Q: What does DFT-HSE06 give for Li<sub>2</sub>HfZr<sub>3</sub>N<sub>6</sub> [Cm, monoclinic] (at a pressure of 2 GPa)?
A: The mean atomic volume is 11.5 Å3/atom.

Task: estimate the DFT-r2SCAN result for α-cristobalite GeO<sub>2</sub>.
Answer: average electron effective mass 0.45 m₀

Task: estimate the DFT-PBEsol result for Sc<sub>2</sub>Pd<sub>9</sub>Ga [P4/mmm, tetragonal].
Answer: mean atomic volume 15.0 Å3/atom

Task: estimate the DFT-PBEsol result for LaTaSbO<sub>6</sub> [P312, trigonal].
Answer: ΔE<sub>f</sub> -2.58 eV atom⁻¹

Q: What does MEAM (force field) give for CrCo [Pnma, orthorhombic] (at a pressure of 20 GPa)?
A: The mean atomic volume is 10.4 Å3/atom.

Q: What does DFT-PBEsol give for Os4Ni5 [I4/mmm]?
A: The ΔE<sub>f</sub> is 0.15 eV atom⁻¹.

Q: What does rVV10 give for C4H6I2N2Zn [Cmcm] (remark: without LO-TO splitting)?
A: The highest optical phonon frequency at Γ is 3051 cm^-1.

Q: What does PET-OMat-S (machine-learned potential) give for hcp Mg (biaxially strained by +3% in the (0001) plane)?
A: The minimum optical phonon frequency ω<sub>min</sub> at the Γ point (imaginary modes negative) is 134.2 cm^-1.

Task: estimate the DFT-HSE06 result for AlNb<sub>2</sub>Mo [Immm, orthorhombic].
Answer: computed VBM–CBM gap 0.00 eV

Q: What does r2SCAN+SOC give for W<sub>2</sub>Ru<sub>5</sub> [R-3m, rhombohedral]?
A: The DOS within ~0.2 eV of E<sub>F</sub> is 1.097 states/eV per atom.

Q: What does DD-r2SCANH give for Ta<sub>2</sub>Se<sub>5</sub> [Pmmn, orthorhombic]?
A: The computed minimum direct energy gap is 1.846 eV.

Q: What does DFT-r2SCAN give for NaICl<sub>2</sub> [P6<sub>3</sub>/mmc, hexagonal]?
A: The directional harmonic mean hole mass ⟨1/m<sub>h</sub>*⟩⁻¹ is 1.218 m₀.

Task: estimate the DFT-r2SCAN result for La<sub>2</sub>MnFeO<sub>6</sub> [R-3, rhombohedral].
Answer: ΔE<sub>f</sub> -2.92 eV atom⁻¹

Q: What does DFT-HSE06 give for Mn<sub>2</sub>Ag<sub>2</sub>AsS<sub>6</sub> [C2, monoclinic] (remark: doubtful: it includes the strain energy of another functional's geometry)?
A: The ΔE relative to the C2/m ordered structure (67% unlike pairs) is -57.56 meV per atom.

Q: What does DFT-r2SCAN give for γ-Fe?
A: The a is 3.647 Å, the ρ<sub>calc</sub> is 7.644 g cm⁻³, the nearest-neighbor distance averaged over all atoms is 2.579 Å and the maximum first-shell bond length around iron is 2.579 Å.
Experiment gives Fe (Fm-3m) a = 3.656 Å (fcc, high-temperature phase) and a density of 7.65 g/cm³ (γ, fcc, high-temperature phase).

Q: What does MACE-MPA-0 (machine-learned potential) give for Fe<sub>5</sub>Zn [Cmmm, orthorhombic]?
A: The minimum optical phonon frequency ω<sub>min</sub> at the Γ point (imaginary modes negative) is 96.58 cm^-1.

Task: estimate the WC result for TiSiC2 [P63mc].
Answer: average electron effective mass 0.67 m₀

Task: estimate the r2SCAN+rVV10 result for SnPtS<sub>4</sub> [P3m1, trigonal] (-3% biaxial strain in (0001), no Poisson relaxation).
Answer: directional harmonic mean hole mass ⟨1/m<sub>h</sub>*⟩⁻¹ 1.291 m₀, energy difference ΔE with respect to the unstrained lattice 27.41 meV per atom and mean in-plane stress σ<sub>∥</sub> (positive = tensile) -7.236 GPa

Task: estimate the optB88-vdW result for LaFeCuAl5 [Imm2] (+4.5% shear strain between [001] and [010]).
Answer: computed VBM–CBM gap 0.00 eV

Task: estimate the SCAN+rVV10 result for Ga$_{2}$Mn$_{2}$Y [#139] (remark: not the ground state).
Answer: total magnetic moment per atom 1.44 μB/atom

Task: estimate the DFT-r2SCAN result for SrCaY2O8 [Cm].
Answer: ρ<sub>calc</sub> 4.248 g cm⁻³, nearest-neighbor distance averaged over all atoms 1.943 Å, a 14.22 Å, b 3.787 Å, c-axis length 6.810 Å and angle β between the conventional lattice vectors a and c 112.5 degrees

Task: estimate the PBEsol+D3 result for In8As7Sb [P-4m2].
Answer: computed VBM–CBM gap 0.00 eV

Task: estimate the DFT (LDA) result for Cs<sub>2</sub>NiTeO<sub>6</sub> [P-3m1, trigonal] (at a pressure of 16 GPa).
Answer: computed VBM–CBM gap 1.46 eV

Task: estimate the DFT-PBEsol result for tetragonal tungsten bronze K<sub>3</sub>Li<sub>2</sub>Nb<sub>5</sub>O<sub>15</sub> [P4/mbm, tetragonal].
Answer: mean atomic volume 12.7 Å3/atom

Task: estimate the rVV10+SOC result for α-O (biaxially strained by -1.5% in the (100) plane).
Answer: total magnetic moment per atom 1.00 μB/atom

Task: estimate the SevenNet-0 (machine-learned potential) result for Ba<sub>6</sub>AlBiSb [P-6, hexagonal] (remark: doubtful: it relaxed to a cell whose proportions differ from the given one's by over 8%).
Answer: incompressibility 22 GPa

Q: What does OFR2 give for SnV<sub>2</sub>S<sub>6</sub> [C2/m, monoclinic] (collinear AFM, moments changing sign from one (010) plane to the next) (remark: doubtful: the average over energy may be far from the value at the Fermi level itself, and can even change the other way)?
A: The DOS within ~0.4 eV of E<sub>F</sub> is 0.571 states/eV per atom.

Task: estimate the DFT-HSE06 result for Cs<sub>2</sub>RbTl<sub>3</sub>I<sub>6</sub> [C2/m, monoclinic] (biaxially strained by -2.4% in the (001) plane).
Answer: computed VBM–CBM gap 3.93 eV

Q: What does r2SCAN+SOC give for NbMoAl<sub>6</sub> [P4/mmm, tetragonal] (ε_[001] = -1.5%, uniaxial)?
A: The mean atomic volume is 15.2 Å3/atom.

Task: estimate the SG4 result for GeSn3TeSe3 [Imma] (Imma order with 50% unlike pairs) (remark: doubtful: it includes the strain energy of another functional's geometry).
Answer: ΔE relative to the Amm2 configuration 4.567 meV per atom

Q: What does DFT-PBEsol give for Hf<sub>3</sub>MnPd<sub>12</sub> [P4/mmm, tetragonal] (strained +3% in shear between [001] and [110])?
A: The total magnetic moment per atom is 0.27 μB/atom.

Q: What does PET-MAD-S 1.6 (machine-learned potential) give for BaLi<sub>2</sub>Si [P6<sub>3</sub>/mmc, hexagonal]?
A: The mean atomic volume is 24.2 Å3/atom.
When BaLi2Si (Pmmn) is measured, the volume is 25.00 Å³/atom (diffraction).